Calculated properties

crystal	symmetry	system	method	remark	result	lab value
Ba5Sb2OSe	P4/mmm	on the lattice of Ba5Bi2OSe	hybrid DFT (HSE06)	-	strong-absorption edge at α = 10 × 10⁴ cm⁻¹ 2.063 eV; reflectance (589 nm) 27.49 %; refractive index at a wavelength of 589 nm 3.112; extinction coefficient at 589 nm 0.510; refractive index at a wavelength of 193 nm 1.404; extinction coefficient at 193 nm 1.385	-
In$_{4}$NSb$_{3}$	P3m1, no. 156	-	AM05	-	electronic density of states near the Fermi level (within about 0.2 eV) 0.206 states/eV per atom	-
C$_{7}$H$_{6}$N$_{4}$Te	P-1, no. 2	-	rVV10	doubtful: the cell isn't fully relaxed	lowest optical phonon frequency at Γ (imaginary shown as negative) 24.04 1/cm	-
NiIn5	Pmma	-	WC	-	theoretical band gap 0.00 eV	-
Ni$_{3}$Li intermetallic	Pmm2, no. 25	-	DFT (r2SCAN)	-	formation energy per atom 0.05 eV/atom	-
BaPt2P	I41/amd	-	hybrid DFT (HSE06)	-	c$_{33}$ 213.8 GPa; c$_{44}$ 14.78 GPa; Hill-averaged Poisson ratio 0.386; polycrystalline longitudinal sound velocity 3.692 km/s; transverse elastic wave velocity in the polycrystal 1.588 km/s; Debye temperature from elastic wave velocities 179.9 K	-
RuSeTeTi$_{6}$	P-6, no. 174	-	PET-OMat-S (machine-learned potential)	-	formation energy per atom -0.52 eV/atom	-
AgAuGa2Se4	I-4	-	SG4	-	formation energy per atom -0.32 eV/atom	-
WS$_{2}$ (tungsten disulfide)	Pa-3, no. 205	-	rev-vdW-DF2	-	electronic density of states near the Fermi level (within about 0.4 eV) 1.030 states/eV per atom; VRH shear modulus G 58.98 GPa; E$_{VRH}$ 156.9 GPa; energy relative to the 2H phase 657.3 meV/atom; Hill-averaged Poisson ratio 0.330; polycrystalline longitudinal sound velocity 5.382 km/s	WS2 (P63/mmc): Young's modulus = 302.4 GPa (monolayer)
CCr$_{4}$P$_{3}$	C2, no. 5	at 12 GPa	DFT (r2SCAN)	-	longest Cr bond length in the first coordination shell 2.403 angstrom; volume strain ε$_{V}$ -6.715 %	-
samarium lutetium silicide (SmLuSi)	I4/mmm, no. 139	-	SevenNet-l3i5 (machine-learned potential)	-	c$_{44}$ 18.67 GPa; Hill-averaged Poisson ratio 0.345; polycrystalline longitudinal sound velocity 3.654 km/s; transverse elastic wave velocity in the polycrystal 1.775 km/s; Debye temperature from elastic wave velocities 201.5 K	-
Ta$_{3}$WCo$_{8}$ intermetallic	R3m, no. 160	magnetic ordering: ferromagnetic	DFT-PBEsol	-	unit-cell parameter a 4.688 angstrom; c-axis lattice parameter 22.96 angstrom; crystallographic density D$_{x}$ 13.65 g/cm^3; average nearest-neighbor distance ⟨d$_{NN}$⟩ 2.457 angstrom	-
AsPRu$_{2}$Y	I4mm, no. 107	-	DFT (r2SCAN)	-	lowest optical phonon frequency at Γ (imaginary shown as negative) 82.01 1/cm	-
BeSTe$_{3}$Zn$_{3}$	R3m, no. 160	-	DFT (r2SCAN)	-	theoretical min. direct gap 1.873 eV	-
MnPtPdZn intermetallic	F-43m, no. 216	at 4 GPa	DFT (LDA)	-	electronic density of states near the Fermi level (within about 0.2 eV) 0.494 states/eV per atom; Fermi-surface average of v$_{F}$ 5.352 10⁵ m/s; spin polarization near the Fermi level -31.59 %; maximum site-projected spin moment 3.553 Bohr magnetons	-
SrCa4O5	C2/m	-	DFT-PBEsol	-	hole conductivity effective mass (directional harmonic mean) 0.817 m₀	-
Nb$_{6}$MnMg intermetallic	Pm-3, no. 200	-	DFT-PBEsol	-	bulk modulus 174 GPa	-
SeTe	P6$_{3}$mc, no. 186	-	DFT-PBEsol	doubtful	c-axis lattice parameter 9.390 angstrom	-
LaTlSeTe	R3m	-	BLYP	doubtful	conduction-band effective mass 1.19 m₀	-
WVSTe3	P3m1	spins alternating (0001) planes	MGGAC	-	electronic density of states near the Fermi level (within about 0.4 eV) 0.217 states/eV per atom; maximum site-projected spin moment 1.236 Bohr magnetons	-
Cd$_{3}$HgS$_{3}$Se	P1, no. 1	-	hybrid DFT (HSE06)	-	theoretical band gap 1.33 eV	-
NbZn$_{2}$Tl intermetallic	P4/mmm, no. 123	-	DFT (LDA)	-	mean atomic volume 16.2 A^3/atom	-
chromium nickel telluride (CrNi$_{2}$Te$_{4}$)	C2/m, no. 12	-	MACE-MPA-0 (machine-learned potential)	-	mean atomic volume 21.7 A^3/atom	-
B35 iron germanide	-	+1.5% [0001] uniaxial strain	DFT-PBEsol	-	electronic density of states near the Fermi level (within about 0.2 eV) 0.772 states/eV per atom; spin polarization near the Fermi level -55.34 %; maximum site-projected spin moment 1.374 Bohr magnetons; ΔE vs. the undeformed cell 2.409 meV/atom; uniaxial tensile stress (negative in compression) 3.889 GPa	unstrained FeGe (B35-type hexagonal kagome (CoSn type), P6/mmm): ordered moment = 1.5 μB (single crystal, for Fe, neutron scattering)
BiNNiO	P4/nmm, no. 129	at 3 GPa	PET-OMat-S (machine-learned potential)	-	mean atomic volume 14.1 A^3/atom	-
3R-CCuNS	-	-3% (10-10) biaxial strain	WC	-	mean atomic volume 16.7 A^3/atom	unstrained CCuNS (Pbca): volume = 16.53 Å³/atom (diffraction)
WMo2Se4Te2	P3m1	+3.6% uniaxial strain along [11-20], other dimensions held	SOGGA	-	hole conductivity effective mass (directional harmonic mean) 0.661 m₀	-
CsMoSeO6	P312	-	SCAN	-	electronic density of states near the Fermi level (within about 0.2 eV) 0.184 states/eV per atom	-
Sn2H2Cl4	P21/c	-	r2SCAN+rVV10	-	mean atomic volume 24.6 A^3/atom	-
barium oxide (Ba$_{4}$O$_{3}$)	R-3m, no. 166	at 2 GPa	DFT (r2SCAN)	-	unit-cell parameter a 3.893 angstrom; c-axis lattice parameter 40.11 angstrom; crystallographic density D$_{x}$ 5.651 g/cm^3; average nearest-neighbor distance ⟨d$_{NN}$⟩ 2.660 angstrom; shortest Ba–X distance (X in the first shell) 2.611 angstrom; longest Ba bond length in the first coordination shell 2.848 angstrom	-
fergusonite lutetium niobate	C2/c, no. 15	+2% [010] uniaxial strain	DFT-PBEsol	doubtful	conduction-band effective mass 1.54 m₀	-
B$_{3}$InP$_{4}$	P-4m2, no. 115	-	PBEsol+D3	-	electronic density of states near the Fermi level (within about 0.2 eV) 0.076 states/eV per atom	-